ordered Mg₀.₅Zn₀.₅O (space group Pmmn) (at 4 GPa) was studied in DFT-HSE06, where its theoretical bandgap equals 4.3 eV. As measured, Mg0.5Zn0.5O (alloy, P63mc) has a band gap of 4.5 eV (film).

AlGaInBAs₄ (space group I4̄) was studied in PBE0, where its theoretical bandgap equals 2.2 eV.

BeHg4Te5 (space group I-4) was studied in DFT-HSE06, where its theoretical bandgap equals 0.6 eV.

Ba2Zn4Bi3P (space group C222) (+3% biaxial strain in the (001) plane) was studied in DFT-HSE06, where its theoretical bandgap equals 0.0 eV.